First-principles data

According to r2SCAN+rVV10, Cs2MgGe3Se8 [P212121] has an a-axis length of 7.677 Å, a unit cell dimension b of 12.608 Å and a unit-cell edge length c of 17.796 Å. In experiments on it, a = 7.663, b = 12.724, c = 17.772 Å (293 K, diffraction, on the paper's own axes).
At the HSE06 level, B3Cd4GdO10 [Cm, #8] shows an a-axis length of 7.943 Å, a unit cell dimension b of 15.759 Å, a unit-cell edge length c of 3.534 Å and a β of 100.30 °.